Simulation summary

Task: estimate the GGA-PBE result for gamma′-GaNi3(111) surface (4.1 Å slab).
Answer: electron work function 4.82 eV

Task: estimate the GGA-PBE result for the (10-11) surface of NbCo6Ge6 (P6/mmm) (11.2 Å film).
Answer: electron work function 4.76 eV

Task: estimate the GGA-PBE result for AlTa(010) surface (No. 65) (10.5 Å slab).
Answer: electron work function 4.09 eV

Task: estimate the GGA-PBE result for a 2D sheet of tantalum disulphide (TaS2) (No. 166) (1-layer-thick film).
Answer: electron work function 5.15 eV
Experimentally, TaS2 (P63/mmc) has a work function of 5.6 eV.

Q: What does LDA give for the (001) surface of In (I4/mmm) (13.6 Å film)?
A: The electron work function is 4.25 eV.
Experimentally, In (I4/mmm) has a work function of 4.12 eV.

Q: What does GGA-PBEsol give for Ga4Ni3(001) surface (No. 12) (4.6 Å slab)?
A: The electron work function is 4.53 eV.

Task: estimate the GGA-PBEsol result for AgCo(11-20) surface (No. 187) (6.7 Å slab).
Answer: electron work function 4.39 eV

Q: What does r²SCAN give for a 2D sheet of CNb2S2 (No. 166) (3 ML) (remark: doubtful)?
A: The electron work function is 5.73 eV.

Task: estimate the GGA-PBE result for the (110) surface of B2 CoAl (Pm-3m) (8.0 Å film).
Answer: electron work function 4.67 eV

Q: What does GGA-PBE give for WC-type tantalum(IV) carbide(11-20) surface (9.1 Å slab)?
A: The electron work function is 4.15 eV.
When TaC (Fm-3m) is measured, the work function is 3.7 eV (vacuum work function).

Q: What does GGA-PBE give for a neutral In monovacancy in a sheet of BiInSe3 (35 atoms per supercell) (remark: doubtful)?
A: The electron work function is 5.73 eV.

Task: estimate the r²SCAN result for the (11-20) surface plane of molybdenum mononitride (MoN) (No. 194) (4.3 Å slab).
Answer: electron work function 4.03 eV
In the lab, MoN (phase not stated) shows a work function of 5.33 eV (capacitor top electrode material).

Task: estimate the LDA result for AuCuInSb(11-20) surface (No. 156) (8.6 Å slab).
Answer: electron work function 4.77 eV

Task: estimate the LDA result for the (100) surface of RuCoAl2 (P21) (9.3 Å film).
Answer: electron work function 4.70 eV

Task: estimate the rev-vdW-DF2 result for a 2D sheet of Ge3SSeTe (No. 156) (3 ML) (remark: doubtful).
Answer: electron work function 6.08 eV

Q: What does PW91 give for the (0001) surface of 4H-Ag (P63/mmc) (4.7 Å film)?
A: The electron work function is 4.59 eV.
Measurements on Ag (Fm-3m) find a work function of 4.52 eV.

Q: What does GGA-PBE give for Ge2TiV(100) surface (No. 71) (7.1 Å slab)?
A: The electron work function is 4.06 eV.

Q: What does GGA-PBEsol give for C2TaV(11-20) surface (No. 166) (4.6 Å slab)?
A: The electron work function is 4.27 eV.

Q: What does GGA-PBE give for a (10-10) film of CrTe (about 10 Å thick)?
A: The electron work function is 4.48 eV.

Task: estimate the GGA-PBE result for hexagonal tantalum disilicide(0001) surface (6.5 Å slab).
Answer: electron work function 4.35 eV
Experiment gives TaSi2 (P6222) a work function of 4.71 eV (298 K).

Task: estimate the GGA-PBEsol result for Sn-site Fe in a sheet of Sb2SnTe4 (1 out of 4).
Answer: electron work function 4.36 eV

Q: What does r²SCAN give for Al3Rh(110) surface (No. 123) (8.0 Å slab)?
A: The electron work function is 4.62 eV.

Q: What does r²SCAN give for ordered Hf0.5Zr0.5N(100) surface (No. 59) (7.9 Å slab)?
A: The electron work function is 3.97 eV.

Q: What does GGA-PBEsol give for the (001) surface of B20 CoSi (P213) (11.0 Å film)?
A: The electron work function is 4.61 eV.
When CoSi (P213) is measured, the work function is 4.87 eV (polycrystal).

Q: What does GGA-PBEsol give for the (11-20) surface of AuNiPdSn (P3m1) (6.0 Å film)?
A: The electron work function is 4.65 eV.

Q: What does GGA-PBE give for the (001) surface of Mg (Fm-3m) (20.3 Å film)?
A: The electron work function is 3.65 eV.
Experimentally, Mg (P63/mmc) has a work function of 3.64 eV (average of many determinations).

Task: estimate the BLYP result for CoPd(001) surface (No. 12) (8.7 Å slab).
Answer: electron work function 4.37 eV

Q: What does r²SCAN give for NiPt(11-20) surface (No. 187) (5.4 Å slab)?
A: The electron work function is 4.94 eV.

Q: What does GGA-PBE give for the (110) surface of Cr (Im-3m) (8.0 Å film) (remark: doubtful)?
A: The electron work function is 3.92 eV.
When Cr (Im-3m) is measured, the work function is 4.4 eV (photoelectric).

Task: estimate the GGA-PBE result for orthorhombic osmium diboride(100) surface (5.8 Å slab).
Answer: electron work function 5.09 eV

Task: estimate the GGA-PBEsol result for beta-strontium disilicide(110) surface (6.2 Å slab).
Answer: electron work function 3.38 eV

Task: estimate the rVV10 result for a 2D sheet of tantalum(IV) selenide (TaSe2) (No. 194) (4 ML).
Answer: electron work function 5.52 eV
When TaSe2 (P63/mmc) is measured, the work function is 5.5 eV (film, 4 layers, in-situ ultraviolet photoemission).